Computed values

AsNaSr in F-43m was studied in HSE06, where its calculated energy band gap equals 1.98 eV. Within SevenNet-0 (machine-learned potential), Sc3AlSi2 in Immm (+3.38% shear strain between [100] and [010]) is found to have an E_strained − E_unstrained of 3.504 meV/atom and a τ_shear of 1.791 GPa. Ge2HfNb in Imm2 (on the lattice of HfMoGe2) was studied in HSE03, where its calculated energy band gap equals 0.00 eV. MgO4Y2 in Cmce was studied in HSE06, where its volumetric mass density equals 5.183 g cm⁻³, its mean nearest-neighbour (NN) spacing equals 2.058 Å, its unit cell dimension a equals 5.346 Å, its b lattice parameter equals 11.53 Å, its unit cell dimension c equals 5.532 Å and its mean distance between the yttrium site and the 8 closest atoms equals 2.497 Å. ordered Ba0.75Sr0.25ZnO2 in Pm was studied in PBEsol (remark: doubtful), where its hole effective mass mh* harmonically averaged over directions equals 1.549 m_0. Within r2SCAN, cubic AlAs (+1.5% uniaxial strain along [110]) is found to have an E_strained − E_unstrained of 1.845 meV/atom and a σ_uniaxial (tensile > 0) of 1.711 GPa. AsLa2Te in R-3m (+1% biaxial strain in the (11-20) plane) was studied in vdW-DF3-opt1, where its volume per atom equals 31.3 Å3/atom. Within PBEsol, CoSm3Sn in Pm-3m (on the lattice of La3CoSn) (remark: doubtful) is found to have a net magnetic moment μ of 3.38 μ_B/atom. Al3PdSr2 in P-6m2 was studied in PBEsol, where its volume per atom equals 25.6 Å3/atom. In4Ni in Pm-3m was studied in SOGGA, where its formation energy from the elements equals 0.02 eV atom⁻¹. Ga3O7V in R3m was studied in GFN1-xTB (tight binding), where its bulk modulus B equals 106 GPa. AlIrOsTi in F-43m was studied in PET-OMAD-S (machine-learned potential), where its volume per atom equals 13.9 Å3/atom. Within LDA, ordered GaP0.8As0.2 in Imm2 is found to have a volume per atom of 20.5 Å3/atom. Within HSE06, Zr3Ge3N8 in R-3m is found to have a calculated Eg^dir of 2.663 eV. Within HSE06, Mo3As in Pm-3n is found to have a formation energy from the elements of -0.04 eV atom⁻¹. Within SCAN, AlMnNiW in F-43m is found to have a volume per atom of 12.4 Å3/atom. TeO3 in Pnma was studied in PBEsol, where its volume per atom equals 12.0 Å3/atom. When TeO3 (R-3c) is measured, the volume is 11.35 Å³/atom (diffraction). PPd2SiSr in I4mm was studied in HSE06, where its density of electronic states g(E) within roughly 0.2 eV on either side of the Fermi level equals 0.332 states/eV per atom, its G_VRH equals 46.93 GPa, its Hill-averaged Young's modulus equals 123.3 GPa, its C11 equals 172.7 GPa, its C12 equals 51.91 GPa and its C13 equals 94.80 GPa. Within LDA, Ta2N in P63/mmc is found to have a density of electronic states g(E) within roughly 0.2 eV on either side of the Fermi level of 0.483 states/eV per atom. Within HSE06, InIr7 in Fm-3m is found to have a volume per atom of 14.5 Å3/atom. Within SevenNet-0+D3(BJ) (machine-learned potential), In5O9Y in Cm is found to have a formation energy from the elements of -1.95 eV atom⁻¹. Within PBEsol, CsF2Fr2H in C2/m is found to have a mean high-frequency relative permittivity of 2.847 and a n∞ (orientational average) of 1.687. Al4NbTi3 in Pm was studied in r2SCAN+rVV10, where its density of electronic states g(E) within roughly 0.2 eV on either side of the Fermi level equals 0.562 states/eV per atom. Sr2YLaIr in P4/mmm was studied in PET-MAD-S 1.6 (machine-learned potential), where its C44 equals 16.71 GPa, its Poisson's ratio (Hill) equals 0.314, its longitudinal sound velocity vl (polycrystalline) equals 3.215 km/s, its polycrystalline transverse sound velocity equals 1.673 km/s and its θD from the mean sound velocity equals 165.0 K.